Calculated properties

Calculations on BaSrF2Cl2 [Imma, orthorhombic] (uniaxial strain ∥ [010]: -0.5%) with PBE+D3(BJ) yield an effective mass of electrons of 0.56 mₑ. With PBE+D3(BJ), we obtain for Cu6STe5 [Pmm2, orthorhombic] (biaxially strained by +1% in the (001) plane) a maximum first-shell bond length around copper of 2.699 angstrom and an out-of-plane strain ε_⊥ for the (001) orientation of -1.512 %. With MACE-MPA-0 (machine-learned potential), we obtain for RbCl [Pm-3m, cubic] a cell volume per atom of 31.7 A^3/atom. Experiment gives RbCl (Fm-3m) a volume of 35.60 Å³/atom (diffraction). With GGA-PBEsol, we obtain for Tl2AuCuO2 [C2/m, monoclinic] a B_0 of 21 GPa. Calculations on Ga4AlSb5 [I-4m2, tetragonal] with DFT-LDA yield a B_0 of 56 GPa. With r²SCAN, we obtain for Y2GaInN4 [Cm, monoclinic] an effective mass of electrons of 0.16 mₑ. With GGA-PBEsol, we obtain for InCu7O4 [C2/m] (remark: doubtful: the gap is so narrow that the bands may be inverted) an effective mass of electrons of 0.15 mₑ. With r²SCAN, we obtain for TiVSi2 [R-3m, rhombohedral] a D(E) averaged from about 0.2 eV below to about 0.2 eV above E_F of 0.681 states/eV per atom and an average electron speed at the Fermi level of 2.951 10⁵ m/s. With GGA-PBEsol, we obtain for TaW2N3 [Cm, monoclinic] (fixed TaNb2N3 cell) a D(E) averaged from about 0.2 eV below to about 0.2 eV above E_F of 0.445 states/eV per atom. Calculations on ZrN [P63/mmc, hexagonal] (+1% [0001] uniaxial strain, lateral dimensions fixed) with r²SCAN yield a minimum optical phonon frequency ω_min at the Γ point (imaginary modes negative) of 169.6 cm^-1. Calculations on Nb4VSe8 [P63/mmc, hexagonal] (pressurized to 8 GPa) with GGA-PBEsol yield a cell volume per atom of 18.2 A^3/atom. Calculations on HgSiSb2 [R3m] with revTPSS yield a calculated E_gap of 0.00 eV. With MACE-MPA-0+D3(BJ) (machine-learned potential), we obtain for Mg3H4O5 [P-3m1, trigonal] an isotropic shear modulus μ (Hill approximation) of 45.55 GPa, a Hill-averaged Young's modulus of 113.6 GPa, a second-order elastic constant C11 of 208.0 GPa, a second-order elastic constant C12 of 64.74 GPa, a second-order elastic constant C13 of 14.14 GPa and a second-order elastic constant C33 of 115.5 GPa. With HSE06@PBE, we obtain for a sheet of BiSbSe3 (+2% uniaxial strain along a shortest lattice vector) (remark: doubtful) a VBM depth below vacuum of 6.01 eV. Calculations on HfW [Cmmm] with GGA-PBE yield a cell volume per atom of 18.5 A^3/atom. Calculations on GaAlN2 [Pmn21, orthorhombic] (pressurized to 2 GPa) with GGA-PBE yield a calculated E_gap of 2.72 eV.